DFT results

We ran DFT (PBE) on rock-salt InAs (Fm-3m) and found that its N(E) within ~0.2 eV of E_F is 0.607 states/eV per atom, its mean carrier speed at the Fermi energy is 8.019 10⁵ m/s, its shear modulus (VRH average) is 25.11 GPa, its E_Hill is 66.34 GPa, its second-order elastic constant C11 is 128.1 GPa and its second-order elastic constant C12 is 28.61 GPa. As measured, InAs (F-43m) has a shear modulus of 29.5 GPa (isotropic average of measured elastic constants) and a Young's modulus of 74 GPa.
We ran DFT (PBE) on tetragonal Ru2Al3 (I4/mmm, no. 139) and found that its average volume per atom is 13.8 Å3/atom.
When rhombohedral PbZnTe2 (R-3m, no. 166) is calculated with rSCAN, the N(E) within ~0.2 eV of E_F is 0.115 states/eV per atom.
When monoclinic Ni3Sn2Sb2 (C2/m, no. 12) ([010]–[100] shear strain: +2.25%) is calculated with AM05, the N(E) within ~0.2 eV of E_F is 0.433 states/eV per atom.
When trigonal Zn6S3Se2Te (P3m1, no. 156) is calculated with DFT (PBE), the average volume per atom is 22.8 Å3/atom.
We ran rev-vdW-DF2 on GeBi3SbTe7 (P3m1) and found that its average volume per atom is 32.8 Å3/atom.
When orthorhombic PtNi3 (Pmmm, no. 47) (under uniaxial strain of +1.6% in the [010] direction) is calculated with MEAM (force field), the strain energy is 1.299 meV/atom and the uniaxial stress (+ tensile, − compressive) is 2.184 GPa.
We ran DFT (PBE) on a sheet of TaS2 (ε_biax = +1.2% in plane) and found that its electron work function is 6.06 eV.
When a sheet of ZrS2 is calculated with DFT (PBE), the conduction band minimum below the vacuum level is 5.50 eV.
We ran SevenNet-0 (machine-learned potential) on rhombohedral RuRhNi2Al4 (R-3m, no. 166) (remark: without LO-TO splitting) and found that its top zone-centre optical mode is 281 cm-1.
We ran DFT (r2SCAN) on monoclinic ordered MnSe0.5Te0.5 (P2/m, no. 10) (under uniaxial strain of -3% in the [001] direction) and found that its total magnetic moment per atom is 0.00 μ_B/atom.
When a sheet of ZrCl (ε_biax = +0.8% in plane) is calculated with PET-OMAD-S (machine-learned potential) (remark: without LO-TO splitting), the top zone-centre optical mode is 298 cm-1.
We ran DFT (PBE) on cubic KCdCl3 (Pm-3m, no. 221) and found that its K_0 is 31 GPa.
When hexagonal Hf3Co2PtPb3 (P-6, no. 174) is calculated with DFT (PBE), the a is 7.349 Å and the lattice parameter c is 7.310 Å.
When monoclinic Ta2NbPO10 (Pm, no. 6) is calculated with DFT (PBE), the m_h* (harmonic average over directions) is 1.945 m_0.
We ran PET-OMat-S (machine-learned potential) on tetragonal Fe2Co3Ni3 (P-4m2, no. 115) (-0.5% biaxial strain parallel to (001)) and found that its average volume per atom is 11.0 Å3/atom.
We ran DFT (PBEsol) on SnSiO3 (R-3) and found that its mass per unit volume is 4.780 g/cm³, its ⟨d_NN⟩ is 1.859 Å, its a is 4.732 Å, its lattice parameter c is 20.94 Å and its ⟨d_NN⟩ (Sn site, 6-fold coordination) is 2.666 Å.
When monoclinic NbTi5O12 (C2/m, no. 12) (-2.4% biaxial strain in (001), no Poisson relaxation) is calculated with DFT (PBEsol), the strain energy is 21.88 meV/atom and the mean biaxial stress (tension positive) is -14.10 GPa.
When orthorhombic NbMnSi2 (Pmn21, no. 31) is calculated with DFT-LDA (remark: doubtful: it includes the strain energy of another functional's geometry), the formation energy is -0.47 eV atom⁻¹.
We ran PET-OMat-S+D3(BJ) (machine-learned potential) on rhombohedral ordered ZnS0.6Se0.4 (R3m, no. 160) and found that its average volume per atom is 20.7 Å3/atom.
We ran BLYP on tetragonal YTaO4 (P-4m2, no. 115) (remark: doubtful: it includes the strain energy of another functional's geometry) and found that its formation energy is -3.21 eV atom⁻¹. As measured, YTaO4 (M' monoclinic, P2/c) has a formation enthalpy of -2067 kJ/mol (powder, 298 K, oxide melt solution calorimetry with literature oxide enthalpies).
When rhombohedral PbHgS2 (R-3m, no. 166) (1 GPa) is calculated with hybrid DFT (HSE06), the theoretical energy gap is 0.64 eV.
When rhombohedral WRu (R-3m, no. 166) is calculated with DFT (PBEsol), the N(E) within ~0.2 eV of E_F is 0.917 states/eV per atom and the mean carrier speed at the Fermi energy is 5.720 10⁵ m/s.
When tetragonal CuInO2 (P4mm, no. 99) is calculated with PET-OMat-S (machine-learned potential), the average volume per atom is 13.4 Å3/atom. As measured, CuInO2 (R-3m) has a volume of 13.60 Å³/atom (diffraction).
We ran DFT (PBE) on orthorhombic Nb2MnNi6As4 (Pmn21, no. 31) and found that its average volume per atom is 13.7 Å3/atom.
We ran RPBE on Pb2HfSnO6 (Pmm2) and found that its theoretical smallest direct gap is 2.836 eV.
When MnSe (Cmc21) is calculated with r2SCAN0, the largest local magnetic moment (spin contribution) is 4.464 Bohr magnetons.
We ran DFT-LDA on orthorhombic Na2O (Pnma, no. 62) (under uniaxial strain of +3% in the [100] direction) and found that its effective mass of electrons is 0.27 m_0.
When TiHf2NbO8 (Cmm2) is calculated with DFT (PBEsol), the formation energy is -3.20 eV atom⁻¹.
When cubic ZnSO4 (F-43m, no. 216) is calculated with HSE06@PBE, the theoretical energy gap is 6.20 eV.
When MgHfSi2O7 (C2) (+3% uniaxial strain along [010]) is calculated with MACE-MPA-0 (machine-learned potential), the average volume per atom is 11.9 Å3/atom.
We ran SCAN on TaVC (P-3m1) (on the lattice of TaNbC) and found that its theoretical energy gap is 0.00 eV.